Calculated properties

As measured, unstrained RbF (Fm-3m) has a volume of 22.43 Å³/atom (diffraction). PET-OMat-S+D3(BJ) (machine-learned potential) predicts that rock salt RbF (space group Fm-3m) (uniaxially strained by -2% along [110]) has an average volume per atom of 22.6 Å³ per atom. DFT (PBEsol) predicts that UIrSn2 (space group Immm) has an average volume per atom of 22.3 Å³ per atom. In experiments on unstrained Li6UO6 (R-3m), the volume is 11.35 Å³/atom (diffraction). r²SCAN+D4 predicts that Li6UO6 (space group R-3m) ((0001) biaxial strain, ε = +2%) has an average volume per atom of 11.7 Å³ per atom. In the lab, unstrained KTlO (C2/m) shows a volume of 23.41 Å³/atom (diffraction). DFT (PBEsol) predicts that KTlO (space group C2/m) (uniaxially strained by +1.6% along [100]) has an average volume per atom of 23.2 Å³ per atom. SevenNet-0 (machine-learned potential) predicts that Ti3GeO (space group Pm-3m) has an average volume per atom of 13.3 Å³ per atom. rMS-RPBEl gives PbMgYTaO6 (space group F-43m) an average volume per atom of 12.7 Å³ per atom. PET-OMat-S (machine-learned potential) predicts that Pt5PdZn4 (space group P4/mmm) has an average volume per atom of 14.8 Å³ per atom. SOGGA gives Ti5Mo4Ni (space group P4/mmm) an average volume per atom of 14.8 Å³ per atom. BEEF-vdW gives ZrPt8 (space group I4/mmm) an average volume per atom of 16.3 Å³ per atom. Measurements on C16H22O8 (P-1) at ambient pressure find a volume of 9.77 Å³/atom (293 K, diffraction). rVV10 predicts that C16H22O8 (space group P-1) (external pressure of 2 GPa) has an average volume per atom of 8.2 Å³ per atom. rVV10 predicts that C10H6In2F4N4 (space group C2/m) has an average volume per atom of 12.4 Å³ per atom. r²SCAN+D3(BJ) predicts that SrB6 (space group Pm-3m) (uniaxially strained by -2.25% along [110]) has an average volume per atom of 10.3 Å³ per atom. CHGNet 0.3.0 (machine-learned potential) gives CuMn2IO6 (space group R3) an average volume per atom of 12.6 Å³ per atom. Experimentally, ZrCl2 (R3m) has a volume of 21.33 Å³/atom (diffraction). r²SCAN+rVV10 predicts that ZrCl2 (space group Fmm2) has an average volume per atom of 21.6 Å³ per atom. DFT-LDA gives Cu2Au3Sn (space group Cmmm) an average volume per atom of 15.8 Å³ per atom. SOGGA11 gives Sr2Au6Sn (space group C2/m) (remark: doubtful: it relaxed to a cell whose proportions differ from the given one's by over 8%) an average volume per atom of 23.5 Å³ per atom. PET-MAD-S 1.6 (machine-learned potential) gives chalcopyrite ZnSnSb2 an average volume per atom of 31.4 Å³ per atom. DFT (PBEsol) gives Y2Pt2In (space group P4/mbm) (+1.5% biaxial strain in the (001) plane) an average volume per atom of 21.7 Å³ per atom. GFN1-xTB (tight binding) predicts that Al7P4As3 (space group R3m) has an average volume per atom of 21.5 Å³ per atom. DFT (PBEsol) predicts that Ba2LuTaO6 (space group P4/mmm) has an average volume per atom of 14.7 Å³ per atom. Experiment gives Sc3InN (Pm-3m) a volume of 17.60 Å³/atom (diffraction). PET-OMAD-S (machine-learned potential) gives antiperovskite Sc3InN an average volume per atom of 17.2 Å³ per atom. r2SCAN meta-GGA gives elpasolite Cs2LiLaI6 an average volume per atom of 45.7 Å³ per atom. HSE06 hybrid DFT predicts that PbCd2ZnSe4 (space group Pm) (ordered Pm structure with 62% unlike-atom pairs) has an average volume per atom of 29.0 Å³ per atom. r2SCAN meta-GGA gives Ba2CuPd3Zn4 (space group C222) (uniaxially strained by +2% along [100]) an average volume per atom of 21.0 Å³ per atom. MACE-MPA-0 (machine-learned potential) predicts that Mg2SnSiN4 (space group I-4) (uniaxially strained by +2% along [001]) has an average volume per atom of 12.7 Å³ per atom. As measured, Ba2OTe (P4/nmm) has a volume of 31.49 Å³/atom (200 K, diffraction). DFT (PBEsol) gives Ba2OTe (space group P4/nmm) an average volume per atom of 30.9 Å³ per atom. SCAN gives Au3Si (space group Pm-3m) an average volume per atom of 16.5 Å³ per atom. r²SCAN+rVV10 gives Ga6AlPSb6 (space group Imm2) ((001) biaxial strain, ε = -1%) an average volume per atom of 26.9 Å³ per atom. r²SCAN+D4 gives Ca2AuP (space group R3m) an average volume per atom of 26.7 Å³ per atom. As measured, NbNi3 (Pmmn) has a volume of 12.44 Å³/atom (diffraction). r²SCAN+rVV10 predicts that NbNi3 (space group Pmmn) has an average volume per atom of 11.9 Å³ per atom. MACE-MPA-0+D3(BJ) (machine-learned potential) predicts that CS2 (space group Pnma) (external pressure of 0.5 GPa) (remark: doubtful: it relaxed to a cell whose proportions differ from the given one's by over 8%) has an average volume per atom of 24.3 Å³ per atom. r2SCAN meta-GGA gives WCo2 (space group Fd-3m) an average volume per atom of 12.3 Å³ per atom.